Calculated properties

1. hafnium tin sulfide (HfSnS4) (space group Imma, #74): HSEsol calculated band-gap energy 1.12 eV
2. CsKBr2 (space group P4/mmm): GW (G₀W₀@PBE) calculated band-gap energy 6.12 eV
3. silicon disulfide (SiS2) (space group P21/c, #14), ultrathin sheet, 1 monolayer: HSE06@PBE calculated band-gap energy 4.39 eV
4. zinc-blende boron phosphide: LDA calculated band-gap energy 1.19 eV; vs measured: band gap = 2.0 eV (298 K)
5. Pt-Al compound Pt2Al3, (10-10)-oriented slab, thickness t ≈ 11 Å: PBE calculated band-gap energy 0.00 eV
6. AlB3N3P(0 1 0) surface (space group Cm, #8), 4.2 Å thick: HSE06@PBE calculated band-gap energy 1.54 eV
7. Mg2Cd2Zn2S5O (space group Cm, #8): PBE calculated band-gap energy 1.29 eV
8. zinc-blende aluminum arsenide(1 1 0) surface, 6.0 Å thick: WC calculated band-gap energy 0.22 eV; vs measured: bulk AlAs (F-43m): band gap = 2.16 eV (298 K)
9. K5Cl3Br2(11-20) surface (space group R-3m, #166), 9.0 Å thick: AM05 calculated band-gap energy 4.62 eV
10. Zr-Pt-Zn compound Zr4PtZn (space group C2/m, #12), (1 0 0)-oriented surface, 16.1 Å thick: PBE calculated band-gap energy 0.00 eV
11. WSiGe(0 1 0) surface (space group Pmmn, #59), 16.1 Å thick: revPBE calculated band-gap energy 0.00 eV
12. PaC2 (space group I4/mmm), (001) surface, 6.1 Å film: LDA calculated band-gap energy 0.00 eV
13. β-gallium(III) oxide(1 0 0) surface (space group C2/m, #12), 12.1 Å thick: PBE0@PBE calculated band-gap energy 4.42 eV; vs measured: bulk Ga2O3 (β, C2/m): optical gap = 4.7 eV (single crystal, (100) face, UV transmission)
14. potassium hexafluorobismuthate (KBiF6) (space group P42/mcm, #132): PBE calculated band-gap energy 2.68 eV
15. Ni-Ag-In compound Ni2AgIn (space group P-6m2, #187): LDA calculated band-gap energy 0.00 eV
16. strontium zirconium oxide (SrZrO2) (space group R3m, #160): HSE06@PBE calculated band-gap energy 0.94 eV
17. KLaC2O6 (space group Pmn21, #31): PBE+D3(BJ) calculated band-gap energy 3.98 eV
18. LaLu5Al2O12 (space group Cm): r2SCAN calculated band-gap energy 4.60 eV
19. boron arsenide (BAs) (space group P3m1, #156): LDA calculated band-gap energy 0.51 eV; vs measured: BAs (cubic (zinc blende), F-43m): band gap = 1.82 eV (single crystal, 300 K, UV-visible absorption)
20. BaSrRuO4 (space group I4mm): LDA calculated band-gap energy 0.00 eV
21. indium aluminum nitride (InAlN2) (space group P3m1, #156): PBE+D3(BJ) calculated band-gap energy 0.96 eV; vs measured: Al0.5In0.5N (alloy, wurtzite, P63mc): optical gap = 2.56 eV (film, sputtered on sapphire, degenerate n-type 10^20-10^21 cm-3, Burstein-Moss shifted)
22. Sc2Pt3Si2, (010) film, about 13 Å thick, with Hf for the outermost Sc: PBEsol calculated band-gap energy 0.00 eV
23. hafnia (HfO2) (space group Pca21, #29), (1 0 0)-oriented surface, 7.8 Å thick: PBE calculated band-gap energy 4.05 eV; vs measured: bulk HfO2 (monoclinic, P21/c): band gap = 5.8 eV
24. Bi2InSbTe6 (space group Cm), sheet, 1 layer: HSE06 calculated band-gap energy 0.99 eV